{"compound": "La2CuBiS5", "space_group": "#46", "method": "DFT (r2SCAN)", "orientationally averaged effective hole mass (harmonic average) [m_e]": 1.594}
{"compound": "Al3GaP2As2", "space_group": "#38", "system": "-0.8% strain applied along the [100] axis", "method": "PET-OMAD-S (machine-learned potential)", "E_strain [meV atom⁻¹]": 0.464, "uniaxial stress σ (positive in tension) [GPa]": -0.867}
{"compound": "HgSiTe", "space_group": "#31", "method": "DFT (r2SCAN)", "volume per atom [Å^3/atom]": 28.5}
{"compound": "Si2N2O", "space_group": "Cmc21", "system": "+0.8% biaxial strain in the (100) plane", "method": "DFT (r2SCAN)", "E_strain [meV atom⁻¹]": 1.419, "average in-plane stress (tensile positive) [GPa]": 2.395}
{"compound": "SnCO2Cl", "space_group": "#12", "method": "SevenNet-0 (machine-learned potential)", "ΔEf [eV atom⁻¹]": -1.21}
{"compound": "V2Mn", "space_group": "#139", "system": "under biaxial strain of -1% in the (110) plane", "method": "DFT (r2SCAN)", "calculated band gap [eV]": 0.00}
{"compound": "Zr4SiGe", "space_group": "Imma", "method": "DFT (PBEsol)", "volume per atom [Å^3/atom]": 19.3}
{"compound": "ZrGe5O3", "space_group": "#157", "method": "DFT (PBEsol)", "calculated band gap [eV]": 0.00}
{"compound": "Bi2Sb2SeSTe4", "space_group": "P2/m", "method": "HSE06+D3(BJ)", "calculated Eg (direct) [eV]": 0.227}
{"compound": "Co4CuAgAl2", "space_group": "#65", "system": "under biaxial strain of +4.5% in the (001) plane", "method": "WC", "volume per atom [Å^3/atom]": 12.8}
{"compound": "MnPdCuGe2", "space_group": "#119", "method": "hybrid DFT (HSE06)", "remark": "without LO-TO splitting", "ω_max(Γ) [1/cm]": 307}
{"compound": "FrCdCl3", "space_group": "#221", "system": "+0.75% [110]/[001] shear strain", "method": "DFT (PBEsol)", "calculated band gap [eV]": 1.64}
{"compound": "β-gallium mononitride", "method": "DFT (LDA)", "volume per atom [Å^3/atom]": 11.5, "measured": "GaN (P63mc): volume = 11.52 Å³/atom (diffraction)"}
{"compound": "MoSi", "space_group": "#129", "method": "hybrid DFT (HSE06)", "density of states N(E) averaged over approximately EF ± 0.2 eV [states/eV per atom]": 0.241}
{"compound": "Cs2Na2HgSb2", "space_group": "#166", "method": "DFT (LDA)", "calculated Eg (direct) [eV]": 0.839}
{"compound": "Zr4AlC2As", "space_group": "P-6m2", "system": "on the lattice of Zr4SnC2As", "method": "r2SCAN+SOC", "density of states N(E) averaged over approximately EF ± 0.2 eV [states/eV per atom]": 0.437}
{"compound": "InMoO4F", "space_group": "#12", "system": "+1.5% strain applied along the [001] axis", "method": "DFT (r2SCAN)", "remark": "doubtful: two programs disagree under PBEsol", "lattice constant c [angstrom]": 8.467}
{"compound": "Pb2Sb2O4BrCl", "space_group": "#38", "system": "-0.8% strain applied along the [001] axis", "method": "BEEF-vdW", "E_strain [meV atom⁻¹]": 0.224, "uniaxial stress σ (positive in tension) [GPa]": -0.300}
{"compound": "Rh5Au", "space_group": "#123", "system": "lattice parameters set to Pt5Au values", "method": "DFT (PBEsol)", "lowest q = 0 optical phonon frequency ν_opt (minus sign if imaginary) [1/cm]": 61.04}
{"compound": "La2NbAsO8", "space_group": "#119", "method": "DFT (PBEsol)", "remark": "without LO-TO splitting", "ω_max(Γ) [1/cm]": 872}
{"compound": "defect chalcopyrite zinc aluminum telluride", "method": "HSE06@PBE", "calculated Eg (direct) [eV]": 2.436}
{"compound": "GaP3", "space_group": "#166", "method": "optPBE-vdW", "volume per atom [Å^3/atom]": 18.7}
{"compound": "Ti3Ta2NbMn3Ru3", "space_group": "#35", "method": "DFT (PBEsol)", "density of states N(E) averaged over approximately EF ± 0.4 eV [states/eV per atom]": 0.349, "Voigt–Reuss–Hill shear modulus [GPa]": 107.0, "isotropic Young's modulus in the Voigt–Reuss–Hill (VRH) scheme [GPa]": 279.4, "frequency of the highest optical mode at Γ in the computed cell [1/cm]": 337.9, "enthalpy of mixing ΔH_mix from the P4mm end members TiNbMnRu and TiTaMnRu [meV atom⁻¹]": 0.217, "ν (Hill average)": 0.305}
{"compound": "Lu2Se3 (lutetium sesquiselenide)", "space_group": "#15", "method": "hybrid DFT (HSE06)", "calculated band gap [eV]": 2.09}